DFT results

At the DFT-r2SCAN level, β-AlNi(110) (thickness t = 16.4 Å) shows a WF of 4.9 eV. Experimentally, it has a work function of 4.81 eV (CsCl structure (B2), (110) face, photoemission low-energy cutoff).
At the revPBE level, the (110) surface of Ag (Fm-3m) (7.1 Å film) shows a WF of 4.0 eV. Experimentally, it has a work function of 4.5 eV (single crystal, (110) face).
According to DFT-PBEsol, monoclinic Cu2NiPt(010) (No. 8) (thickness t = 6.6 Å) has a WF of 4.8 eV.
At the optB88-vdW level, TiSi2-type Ge2Ti(100) (thickness t = 3.8 Å) shows a WF of 4.0 eV.